DFT results

Crystal; Space group; Case; measured; Theory; Remark; Result
PtGaSi; P4/nmm; (100) surface, 10.2 Å film; -; r²SCAN+rVV10; -; surface energy 1.45 J/m2
TiTa5; P21/m, No. 11; (100) surface, 10.7-Å-thick slab; -; HISS; -; work function 3.85 eV
Ga3Al4BN8; Cm, No. 8; neutral Va_Al (site 2 of 3), 32-atom cell, chemical potentials of the pure elements; -; LDA; doubtful: it includes the strain energy of another functional's geometry; formation energy 9.37 eV
ScBiO3; Pnma, No. 62; (100) surface, 5.8-Å-thick slab; -; HSE06; -; ionization potential 5.92 eV
SrSn2Te3; Pmc21, No. 26; -; -; MACE-MPA-0 (machine-learned potential); without LO-TO splitting; highest zone-center phonon 135 cm-1
Sr6PdNi; P-31c, No. 163; Pt_Pd, substituted fraction x = 1/4; -; PBEsol; doubtful; "net spin moment of the cell 0.468 μB; largest spin moment on one atom 0.008 μB"
GaAl5; P-6m2, No. 187; (11-20) surface, 8.5-Å-thick slab; -; r2SCAN; -; surface energy 0.89 J/m2
hafnium germanate (HfGeO4); I41/amd, No. 141; (110) surface, 11.8-Å-thick slab; -; HSE12s; -; ionization potential 9.27 eV
Mg4AuSn; R-3m, No. 166; -; -; r2SCAN; -; density of states within about 0.4 eV of the Fermi level 0.361 states/eV per atom
Zr2VCu3; R-3m; -; -; PET-OMat-S (machine-learned potential); -; volume 15.6 Å³/atom
Sr2Rh4InAs3; C222, No. 21; Pt_Rh (site 2 of 3), substituted fraction x = 1/12; -; PBEsol; -; density of states within about 0.4 eV of the Fermi level 0.613 states/eV per atom
Sn2Te3; R-3m, No. 166; isolated sheet, 1L; -; r²SCAN+rVV10; doubtful; work function 4.93 eV
MgZn3O4; Pm, No. 6; N_O (site 4 of 4), doped with 6.25% nitrogen; Mg0.25Zn0.75O (alloy, wurtzite, P63mc): band gap = 3.8 eV (film, 300 K, optical absorption); HSE06; doubtful; calculated widest gap near the Fermi level 1.526 eV
SrCaSn2O6; Pmn21, No. 31; Sb_Ca, substituted fraction x = 1/4; -; PBEsol; -; substitution energy 5.79 eV
Ca2Nb3O8; C2/m; Ta substituting for Nb (site 2 of 2), 1 in 6; -; r2SCAN; doubtful; substitution energy -0.45 eV
ZrP; R3m; As substituting for P (site 2 of 2), 1 in 14; -; r2SCAN; -; density of states within about 0.4 eV of the Fermi level 0.279 states/eV per atom
Y4Zn3Sn; R-3m; Er substituting for Y (next to 1 Sn, 6 Y and 7 Zn), 1 in 16; -; PBEsol; -; "lattice constant a 5.037 Å; lattice constant c 24.91 Å; mean distance from the doped site to its 14 nearest neighbours 3.263 Å; change in volume per atom 0.006 %"
ScInGaN3; Cm, No. 8; neutral Ga_i, supercell size: 36 atoms; -; r2SCAN; doubtful: the result may have an error that comes from the set-up or the analysis; largest shift of a host atom 1.872 Å
Sr8Ag; I4/mmm, No. 139; (100) surface, 6.8-Å-thick slab; -; r2SCAN; -; work function 2.70 eV
Cd2Zn3Se5; I-4m2, No. 119; (100) surface, 8.2-Å-thick slab; -; r²SCAN+D3(BJ)-ATM; -; electron affinity 3.95 eV
ScBN2; P3m1, No. 156; -; -; MACE-MPA-0 (machine-learned potential); -; volume 10.0 Å³/atom
Zr5In; Cmmm; -; -; MACE-MPA-0 (machine-learned potential); -; bulk modulus 92 GPa
Ni2CuAl4; R3m, No. 160; neutral Cu_Ni (next to 3 Al, 3 Cu and 6 Ni), 28-atom cell, chemical potentials of the pure elements; -; r2SCAN; -; formation energy 0.14 eV
CuSnSb; P3m1, No. 156; (11-20) surface, 8.1-Å-thick slab; -; HSE06; -; density of states within about 0.2 eV of the Fermi level 0.482 states/eV per atom
La2Ir4RhGe3; C222, No. 21; Fe_Ir (site 1 of 3), substituted fraction x = 1/12; -; r2SCAN; -; substitution energy 1.78 eV
Hg3ZnTe4; I-42m; (100) surface, 9.6 Å film; -; PBEsol; -; calculated band gap 1.09 eV
LiBa5Nb4O15; R-3m, No. 166; Ta_Nb (3-fold site), substituted fraction x = 1/4; -; HSE06; -; density of states within about 0.4 eV of the Fermi level 0.141 states/eV per atom
Zr3Fe2Rh; P4/mmm; neutral Rh vacancy, 24-atom cell; -; v2-sregTM; -; "density of states within about 0.4 eV of the Fermi level 0.707 states/eV per atom; spin polarisation near the Fermi level 21.55 %; net spin moment of the cell 3.821 μB; largest spin moment on one atom 1.170 μB"
CdSnO3; R3c; -; -; PBEsol; doubtful; static dielectric constant 16.3
Ag2SnSe3; Fdd2, No. 43; Mn_Ag (site 1 of 3), substituted fraction x = 1/8; -; r2SCAN; doubtful: the moment doesn't fit the electron count, so bands are partly filled on this k-mesh; "net spin moment of the cell 4.223 μB; largest spin moment on one atom 4.221 μB"
BaTeSe; Imm2, No. 44; neutral Va_Ba (next to 3 Se and 4 Te), 36-atom cell, chemical potentials of the pure elements; -; r²SCAN+D4; -; formation energy 5.66 eV
Ti3AgS6; P-31c, No. 163; -; -; optB88-vdW; -; density of states within about 0.4 eV of the Fermi level 0.485 states/eV per atom